MACE-MPA-0 (machine-learned potential) predicts that Co$_{4}$Mg$_{3}$Si$_{4}$ (I$\bar{4}$3m) (remark: without LO-TO splitting) has a highest optical phonon frequency at Γ of 479 cm-1. HSE06 hybrid DFT predicts that In$_{4}$AuCu (P4/mmm) (remark: without LO-TO splitting) has a highest optical phonon frequency at Γ of 160 cm-1. DFT (PBEsol) gives SrBaNa$_{2}$Sb$_{2}$ (P$\bar{4}$m2) (remark: without LO-TO splitting) a highest optical phonon frequency at Γ of 162 cm-1. DFT-LDA gives MgTlAsCl6 (P312) (on the lattice of MgTlSbCl6) (remark: doubtful: it relaxed to a cell whose proportions differ from the given one's by over 8%; without LO-TO splitting) a highest optical phonon frequency at Γ of 295 cm-1. DFT-LDA predicts that Pb2TeSe6 (C2/m) (remark: without LO-TO splitting) has a highest optical phonon frequency at Γ of 175 cm-1. SCAN gives B2 CdSr (remark: without LO-TO splitting) a highest optical phonon frequency at Γ of 76 cm-1. HISS gives Pt$_{3}$Si (Pm$\bar{3}$m) (remark: without LO-TO splitting) a highest optical phonon frequency at Γ of 208 cm-1. PET-OMat-S (machine-learned potential) predicts that Pt$_{3}$Mo (Pmmn) (+1.6% biaxial strain in the (100) plane) (remark: without LO-TO splitting) has a highest optical phonon frequency at Γ of 187 cm-1. SevenNet-0 (machine-learned potential) gives HfPb$_{2}$GeN$_{4}$ (Cm) (remark: without LO-TO splitting) a highest optical phonon frequency at Γ of 735 cm-1. DFT (PBEsol) predicts that ScRbSbH (P3m1) (remark: without LO-TO splitting) has a highest optical phonon frequency at Γ of 1304 cm-1. Experimentally, unstrained Ge (4-layer polytype, P63/mmc) has a highest zone-centre phonon of 299 cm⁻¹ (powder, Raman). AM05 predicts that hexagonal-diamond germanium (P6$_{3}$/mmc) (+2.4% biaxial strain in the (11-20) plane) (remark: without LO-TO splitting) has a highest optical phonon frequency at Γ of 278 cm-1. SevenNet-0 (machine-learned potential) gives Al$_{2}$PdHf (P4/mmm) (remark: without LO-TO splitting) a highest optical phonon frequency at Γ of 277 cm-1. MACE-MPA-0 (machine-learned potential) gives Sn$_{4}$NiCo$_{2}$ (R$\bar{3}$m) (on the lattice of Co2AgSn4) (remark: without LO-TO splitting) a highest optical phonon frequency at Γ of 174 cm-1. DFT (PBEsol) predicts that GaCuPdIr (F$\bar{4}$3m) (remark: without LO-TO splitting) has a highest optical phonon frequency at Γ of 217 cm-1. DFT (PBEsol) predicts that sodium hexafluoroplatinate(IV) (Na$_{2}$PtF$_{6}$) (Fm$\bar{3}$m) (remark: without LO-TO splitting) has a highest optical phonon frequency at Γ of 598 cm-1. HSE06 hybrid DFT gives GaHfCo$_{2}$ (P4/mmm) (+3% biaxial strain in the (001) plane, other dimensions held) (remark: without LO-TO splitting) a highest optical phonon frequency at Γ of 218 cm-1.